DFT results

Nb2CuCS2 (P3m1), -1.5% biaxial strain in the (11-20) plane, other dimensions held; PET-OMat-S (machine-learned potential) (remark: without LO-TO splitting); highest-frequency Γ mode without LO–TO splitting: 619 cm⁻¹
Cd4Hg2Se2TeS3 (No. 5), under 6 GPa pressure; PET-MAD-S 1.6 (machine-learned potential) (remark: without LO-TO splitting); highest-frequency Γ mode without LO–TO splitting: 312 cm⁻¹
Fe2CoSn3 (Cmmm); HSE06 (remark: without LO-TO splitting); highest-frequency Γ mode without LO–TO splitting: 264 cm⁻¹
LiInZrSe3 (P21/m); r2SCAN (remark: without LO-TO splitting); highest-frequency Γ mode without LO–TO splitting: 424 cm⁻¹
TiTe2 (P63mc), +1.5% biaxial strain in the (0001) plane; rVV10 (remark: without LO-TO splitting); highest-frequency Γ mode without LO–TO splitting: 250 cm⁻¹
BaGe2Te3 (No. 164); PET-OMAD-S (machine-learned potential) (remark: without LO-TO splitting); highest-frequency Γ mode without LO–TO splitting: 150 cm⁻¹
Ge2Si3C2 (No. 160); PBEsol (remark: without LO-TO splitting); highest-frequency Γ mode without LO–TO splitting: 763 cm⁻¹
Ga4NP2As (No. 8); MACE-MPA-0 (machine-learned potential) (remark: without LO-TO splitting); highest-frequency Γ mode without LO–TO splitting: 426 cm⁻¹
Ga2Al4P3As3 (No. 156); PET-OMAD-S (machine-learned potential) (remark: without LO-TO splitting); highest-frequency Γ mode without LO–TO splitting: 441 cm⁻¹
carbon (No. 166), +1.2% [1-100]/[0001] shear strain; r2SCAN+rVV10 (remark: doubtful: the k-mesh, or the interpolation on it, may be too coarse; without LO-TO splitting); highest-frequency Γ mode without LO–TO splitting: 1613 cm⁻¹; vs measured: unstrained C (diamond, Fd-3m): highest zone-centre phonon = 1332 cm⁻¹ (single crystal, Raman)
YIn3O6 (No. 146); r2SCAN (remark: without LO-TO splitting); highest-frequency Γ mode without LO–TO splitting: 603 cm⁻¹
sodium digermanate (No. 12), same cell size and shape as Na2Ti2O5; r2SCAN (remark: without LO-TO splitting); highest-frequency Γ mode without LO–TO splitting: 869 cm⁻¹
C49 zirconium disilicide, -3% (001) biaxial strain; LDA (remark: without LO-TO splitting); highest-frequency Γ mode without LO–TO splitting: 454 cm⁻¹
BiSbTe2I2 (No. 6); HSE06+D3 (remark: without LO-TO splitting); highest-frequency Γ mode without LO–TO splitting: 173 cm⁻¹
Hg4SSe2Te (No. 115), same cell size and shape as Cd4SSe2Te; PBEsol (remark: without LO-TO splitting); highest-frequency Γ mode without LO–TO splitting: 232 cm⁻¹
indium(II) telluride (No. 160), -1.5% (0001) biaxial strain; r2SCAN+D3(BJ) (remark: without LO-TO splitting); highest-frequency Γ mode without LO–TO splitting: 211 cm⁻¹
A-type yttrium(III) oxide, +0.75% axial strain in the [1-100] direction; r2SCAN (remark: without LO-TO splitting); highest-frequency Γ mode without LO–TO splitting: 505 cm⁻¹; vs measured: unstrained Y2O3 (Ia-3): highest zone-centre phonon = 592 cm⁻¹ (powder, Raman)
MgBe2SeS2 (Cc); CHGNet 0.3.0+D3(BJ) (machine-learned potential) (remark: without LO-TO splitting); highest-frequency Γ mode without LO–TO splitting: 499 cm⁻¹
rhombohedral BFO, -0.5% axial strain in the [0001] direction; PBEsol (remark: without LO-TO splitting); highest-frequency Γ mode without LO–TO splitting: 563 cm⁻¹; vs measured: unstrained BiFeO3 (rhombohedral R3c): highest zone-centre phonon = 525 cm⁻¹ (bulk sample, E mode, Raman spectroscopy)
Rb2NbMnF6 (Fm-3m); HSE06 (remark: without LO-TO splitting); highest-frequency Γ mode without LO–TO splitting: 503 cm⁻¹
delta-tungsten mononitride; HSE06 (remark: without LO-TO splitting); highest-frequency Γ mode without LO–TO splitting: 502 cm⁻¹
Rh2PtNiAl4 (No. 166), +1.5% [1-100]/[0001] shear strain; MACE-MPA-0 (machine-learned potential) (remark: without LO-TO splitting); highest-frequency Γ mode without LO–TO splitting: 314 cm⁻¹
Rb3BAs2 (No. 15), under 3 GPa pressure; HSE06 (remark: without LO-TO splitting); highest-frequency Γ mode without LO–TO splitting: 1031 cm⁻¹
Nb2Cr3Mo (No. 166), +0.5% (0001) biaxial strain; PBEsol (remark: without LO-TO splitting); highest-frequency Γ mode without LO–TO splitting: 401 cm⁻¹